Formula & Symmetry & Case & Theory & Remark & Result & experiment \\
\hline
half-Heusler NiMnSb & - & Cu$_{Ni}$, 25% Cu substitution & PW91 & doubtful: the average over energy may be far from the value at the Fermi level itself, and can even change the other way & near-E$_{F}$ spin polarization 51.84 % & - \\
GeSi$_{11}$ & Pmm2 & - & r2SCAN & - & a 3.860 angstrom; unit cell dimension b 11.58 angstrom; unit cell dimension c 5.451 angstrom & - \\
In$_{2}$AlP$_{2}$As (010) & Cm & 10.3 Å slab & PBEsol & - & surface energy γ 0.70 J m⁻² & - \\
cadmium tin diphosphide & R3m & - & PBEsol & - & enthalpy of formation -0.01 eV per atom & CdSnP2 (I-42d): formation enthalpy = -89.8 kJ/mol \\
Cd$_{3}$ZnSe$_{4}$ (010) & Cm & 10.5 Å slab & PBEsol+D3(BJ) & doubtful: it includes the strain energy of another functional's geometry & surface energy γ 0.58 J m⁻² & - \\
chalcopyrite copper gallium ditelluride (110) & I$\bar{4}$2d & 8.6 Å slab & HSE06 & - & theoretical VBM–CBM gap 1.67 eV & bulk CuGaTe2 (I-42d): band gap = 1.24 eV (at about 300 K) \\
PdNiGeSi & P2$_{1}$ & Cu$_{Ni}$, substituted fraction x = 1/8 & AM05 & doubtful: it includes the strain energy of another functional's geometry & substitutional energy 1.07 eV & - \\
α-quartz germanium oxide (0001) & P3$_{2}$21 & 9.5 Å slab & rigid-ion Morse (force field) & - & surface energy γ 1.22 J m⁻² & - \\
GeSi$_{2}$O$_{6}$ & C2 & Al$_{Si}$, 25% Al substitution & PBE & - & M$_{tot}$ per cell 1 Bohr magnetons; largest local spin magnetic moment μ$_{spin}$ 0.211 Bohr magnetons & - \\
germanium(II) sulfide & - & S$_{Ge}^{0}$ in a sheet, 32-atom host supercell & HSE06@PBE & doubtful & valence band maximum below the vacuum level 5.47 eV & - \\
Li$_{3}$Cl$_{2}$Br & I4/mmm & - & PBEsol+D3(BJ) & - & K$_{0}$ 37 GPa & - \\
nickel monoarsenide & - & (10$\bar{1}$0) thin film, thickness ≈ 9 Å & WC & - & N(E) within ~0.2 eV of E$_{F}$ 0.680 states/eV per atom & - \\
open-framework elemental silicon (Si24) & - & V$_{Si}^{0}$ (site 2 of 3), 36-atom host supercell & LDA & doubtful: the moment doesn't fit the electron count, so bands are partly filled on this k-mesh & M$_{tot}$ per cell 0.764 Bohr magnetons; largest local spin magnetic moment μ$_{spin}$ 0.339 Bohr magnetons & - \\
SrGa$_{2}$H$_{2}$ & P$\bar{3}$m1 & Ba$_{Sr}$, substituted fraction x = 1/8 & MACE-MPA-0 (machine-learned potential) & - & substitutional energy 0.02 eV & - \\
MoIr (10$\bar{1}$0) & R$\bar{3}$m & 6.3 Å slab & r²SCAN+rVV10 & - & theoretical VBM–CBM gap 0.00 eV & bulk MoIr (Pmma): band gap = 0 eV (a metal, no gap) \\
rutile ruthenium oxide (100) & - & 11.2 Å slab & PBEsol & - & average nearest-neighbour interatomic distance 1.913 angstrom; slab thickness between the outermost nuclei 10.85 angstrom; minimum nearest-neighbour distance 1.880 angstrom & - \\